Computed values

| Crystal | Space group | System | Functional | Remark | Result | experiment |
|---|---|---|---|---|---|---|
| tetragonal La2FeScO6 | P4/mmm, No. 123 | - | PBEsol | - | unit-cell parameter a 3.939 Å; c-axis length 7.748 Å; crystallographic density Dx 6.557 g/cc; mean nearest-neighbor separation 2.080 Å | - |
| GaAlBi2 | P3m1 | -2.4% uniaxial strain along [0001] | PBE | without LO-TO splitting | highest Γ-point phonon frequency 282 cm-1 | - |
| hexagonal ScY | P-6m2, No. 187 | - | SCAN | - | calculated VBM–CBM gap 0.00 eV | - |
| trigonal Ge3Sb4 | P31c, No. 159 | - | SevenNet-l3i5 (machine-learned potential) | - | ΔHf 0.18 eV/atom | - |
| IrPtGeSi | Pm | -1.5% biaxial strain in the (001) plane | PBE | - | unit-cell parameter a 5.458 Å; unit-cell edge length b 3.585 Å; c-axis length 6.309 Å; crystallographic density Dx 13.13 g/cc; mean nearest-neighbor separation 2.432 Å; shortest Si–neighbor distance in the first coordination shell 2.397 Å | - |
| Nb2InC MAX phase | P63/mmc | +0.75% biaxial strain in the (11-20) plane | revTPSS | - | DOS near EF (about ±0.2 eV) 0.447 states/eV per atom | - |
| monoclinic Sc2GaAl2N5 | C2/m, No. 12 | - | rev-vdW-DF2 | - | directionally averaged hole effective mass (harmonic mean) 0.477 m0 | - |
| tetragonal AgIn4 | I4/mmm, No. 139 | - | PW91 | - | DOS near EF (about ±0.2 eV) 0.397 states/eV per atom | - |
| tetragonal Mn6AgZnN2 | P4/mmm, No. 123 | - | SevenNet-0 (machine-learned potential) | - | shear modulus (VRH average) 38.88 GPa; Hill Young's modulus EH 98.16 GPa; second-order elastic constant C11 134.0 GPa; second-order elastic constant C12 35.66 GPa; second-order elastic constant C13 32.82 GPa; second-order elastic constant C33 149.4 GPa | - |
| orthorhombic AuIn4 | Ccce, No. 68 | +1% equibiaxial strain in (010) | r²SCAN | - | distance from Au to its farthest first-shell neighbor 2.868 Å; strain along the (010) plane normal -1.307 % | - |
| cubic ZnTiIr2 | Fm-3m, No. 225 | - | PBE | doubtful | DOS near EF (about ±0.2 eV) 0.106 states/eV per atom | - |
| Ta2WMoP4 | P3m1 | - | PET-OMat-S (machine-learned potential) | without LO-TO splitting | highest Γ-point phonon frequency 437 cm-1 | - |
| rhombohedral Sn4S3Te | R-3m, No. 166 | - | PET-OMAD-S (machine-learned potential) | - | bulk modulus K 53 GPa | - |
| Cd2MgZnS2Se2 | Fmm2 | -1.6% uniaxial strain along [010] | PBE | - | unit-cell parameter a 8.293 Å; unit-cell edge length b 8.228 Å; c-axis length 11.90 Å; crystallographic density Dx 4.388 g/cc; mean nearest-neighbor separation 2.470 Å; shortest Se–neighbor distance in the first coordination shell 2.479 Å | - |
| Au3Cu | Pm-3m | +1% biaxial strain in the (001) plane | PBE | - | crystallographic density Dx 16.34 g/cc; mean nearest-neighbor separation 2.854 Å; shortest Cu–neighbor distance in the first coordination shell 2.854 Å; distance from Cu to its farthest first-shell neighbor 2.889 Å; strain along the (001) plane normal -1.470 % | - |
| dyscrasite (Ag3Sb) | Pmm2, No. 25 | +1.6% uniaxial strain parallel to [100] | PBEsol | - | V/N 18.9 Å3/atom | unstrained Ag3Sb (Pmm2): volume = 18.93 Å³/atom (diffraction) |
| monoclinic GeSiO4 | P21, No. 4 | - | PBEsol | - | shortest O–neighbor distance in the first coordination shell 1.619 Å; distance from O to its farthest first-shell neighbor 1.755 Å | - |
| rhombohedral Ag2AlBZrO6 | R3m, No. 160 | - | PBE | - | unit-cell parameter a 5.564 Å; c-axis length 16.55 Å; crystallographic density Dx 4.947 g/cc; mean nearest-neighbor separation 1.795 Å | - |
| orthorhombic Rb5Cl3Br2 | Immm, No. 71 | +1% biaxial strain in (001), no Poisson relaxation | optB88-vdW | - | strain energy per atom 0.995 meV per atom; average of the two in-plane principal stresses (tension taken as positive) 0.415 GPa | - |
| trigonal PbCdTe2 | P3m1, No. 156 | - | PBE | - | crystallographic density Dx 5.739 g/cc; mean nearest-neighbor separation 2.929 Å; unit-cell parameter a 4.672 Å; c-axis length 8.797 Å; average Te-site bond length (first coordination sphere) 2.963 Å | - |
| monoclinic TaSnPt2Te8 | P2/m, No. 10 | +1.5% equibiaxial strain in (001) | r2SCAN+D3(BJ) | - | DOS near EF (about ±0.4 eV) 0.494 states/eV per atom; strain energy per atom 2.324 meV per atom; average of the two in-plane principal stresses (tension taken as positive) 0.948 GPa | - |
| rock-salt SnSe | Fm-3m, No. 225 | - | PBEsol+SOC | - | calculated VBM–CBM gap 0.19 eV | SnSe (orthorhombic Pnma layered): band gap = 0.83 eV (295 K, near-infrared absorption spectroscopy) |
| HS | Fm-3m | - | r2SCAN+rVV10 | - | crystallographic density Dx 2.862 g/cc; mean nearest-neighbor separation 2.125 Å; unit-cell parameter a 4.249 Å; shortest distance between hydrogen and a neighbouring atom 2.125 Å | - |
| rhombohedral perovskite CsGeI3 | - | - | PET-OMAD-S (machine-learned potential) | - | V/N 40.6 Å3/atom | volume = 42.79 Å³/atom (293 K, diffraction) |
| monoclinic TiSiO4 | P2, No. 3 | - | PBEsol | - | calculated VBM–CBM gap 4.00 eV | - |
| ZrSn3S8 | - | isolated sheet | PBEsol | - | valence band maximum below the vacuum level 6.57 eV | - |
| monoclinic SnC5Si2 | Cm, No. 8 | - | PBE | - | V/N 10.9 Å3/atom | - |
| trigonal InGaNAs | P3m1, No. 156 | +1.6% equibiaxial strain in (0001) | PET-MAD-S 1.6 (machine-learned potential) | - | V/N 19.4 Å3/atom | - |
| tetragonal GeC3 | P-4m2, No. 115 | - | GFN1-xTB (tight binding) | - | shear modulus (VRH average) 201.1 GPa; Hill Young's modulus EH 490.5 GPa; second-order elastic constant C11 553.7 GPa; second-order elastic constant C12 100.9 GPa; second-order elastic constant C13 185.5 GPa | - |
| wurtzite GaAs | P63mc, No. 186 | -2.25% uniaxial strain parallel to [11-20] | r²SCAN | - | lowest zone-center optical phonon frequency (negative if imaginary) 59.15 cm-1 | - |
| Rb2Cd2Cl3I3 | P-4m2 | - | PET-OMat-S (machine-learned potential) | without LO-TO splitting | highest Γ-point phonon frequency 228 cm-1 | - |
| rhombohedral CsGa7 | R-3m, No. 166 | +2% uniaxial strain parallel to [0001] | r²SCAN | - | average transverse strain -0.248 % | - |